MgHgTe<sub>2</sub> (magnesium mercury telluride) in Pmn2<sub>1</sub> (+1.5% uniaxial strain along [010]) was studied in HSE, where its lattice parameter a equals 4.619 Å, its length of lattice vector b equals 9.317 Å, its lattice parameter c equals 6.449 Å, its mass density equals 5.745 g/cm³, its mean distance to the closest neighbouring atom equals 2.812 Å and its distance from mercury to the closest atom in its first coordination shell equals 2.840 Å.
Within DD-RSH-CAM, Hf<sub>2</sub>GeSiO<sub>8</sub> in P2/m is found to have a theoretical E<sub>g</sub> of 4.76 eV.
Within PET-OMAD-S (machine-learned potential), Nb<sub>2</sub>CSTe in P3m1 (remark: doubtful: it includes the strain energy of another functional's geometry) is found to have a heat of formation of -0.78 eV per atom.
C<sub>8</sub>H<sub>4</sub>N<sub>2</sub>S<sub>2</sub> in P2<sub>1</sub>/c (at 1.5 GPa) was studied in rVV10, where its average volume per atom equals 10.7 Å3/atom. As measured, C8H4N2S2 (P21/c) at ambient pressure has a volume of 11.69 Å³/atom (153 K, diffraction).
Within PBEsol+SOC, the Nb-Fe-Ir compound Nb<sub>2</sub>FeIr in P4/mmm is found to have a theoretical E<sub>g</sub> of 0.00 eV.
Within r²SCAN, the Ta-Ir compound Ta<sub>2</sub>Ir in I4/mmm (+1% uniaxial strain along [001]) is found to have an average volume per atom of 16.9 Å3/atom.
Within HSE12, SbAsTe3 in P21/m is found to have a theoretical smallest direct gap of 0.865 eV.
Ga<sub>4</sub>SbAs<sub>3</sub> in Cm (+3% uniaxial strain along [001], other dimensions held) was studied in N12, where its theoretical E<sub>g</sub> equals 0.00 eV. When GaAs0.75Sb0.25 (alloy, F-43m) is measured, the band gap is 1.08 eV (film, 300 K, photoemission).
Within HSE, WMoCr<sub>2</sub>C<sub>2</sub> (tungsten molybdenum chromium carbide) in Pm is found to have a heat of formation of 0.30 eV per atom.
Within PET-OMat-S (machine-learned potential), Pb<sub>4</sub>CdTe<sub>5</sub> (lead cadmium telluride) in Immm is found to have a G<sub>H</sub> of 15.03 GPa, a Young's modulus (Voigt–Reuss–Hill average) of 39.91 GPa, a Hill-averaged Poisson ratio of 0.328, a longitudinal sound velocity v<sub>l</sub> (polycrystalline) of 2.764 km/s, a transverse acoustic velocity v<sub>T</sub> in polycrystalline form of 1.399 km/s and a θ<sub>D</sub> from elastic constants of 143.9 K.
LuBiO<sub>4</sub> (lutetium bismuth oxide) in P2<sub>1</sub>/c (+1% uniaxial strain along [001]) was studied in r²SCAN, where its theoretical smallest direct gap equals 1.180 eV.
Within r2SCAN+SOC, MgTi<sub>4</sub>SiC<sub>2</sub> in P-6m2 is found to have an average volume per atom of 14.1 Å3/atom.
Within r²SCAN, ScPd<sub>6</sub>Ge<sub>2</sub> (scandium palladium germanide) in P-62m (on the lattice of ScPd6Sn2) is found to have a bulk modulus of 94 GPa.
Within r²SCAN, Ba<sub>2</sub>TcO<sub>4</sub> (barium technetium oxide) in I4/mmm (on the lattice of Sr2TcO4) is found to have a reflectance at 589 nm of 2.478 %, a RI at 589 nm of 1.363, a k at 589 nm of 0.081, a RI at 193 nm of 2.306 and a k at 193 nm of 0.740.
Within rev-vdW-DF2, ZrP<sub>2</sub>O<sub>6</sub>H<sub>2</sub> in P-3m1 is found to have an elastic tensor component C<sub>33</sub> of 20.01 GPa, an elastic tensor component C<sub>44</sub> of 12.17 GPa and a Hill-averaged Poisson ratio of 0.239.
Within vdW-DF-C09, MoV<sub>2</sub>Se<sub>2</sub>Te<sub>4</sub> in P3m1 (on the lattice of Nb2MoSe2Te4) is found to have a magnetic moment per atom of 0.20 μB per atom.